WC run on nickel [#225] finished: cell volume per atom = 10 Å^3/atom; vs measured: volume = 10.94 Å³/atom (293 K, diffraction)
HSE06 run on NaYAsBr [#160], -2% (0001) biaxial strain finished: theoretical smallest direct gap = 2.708 eV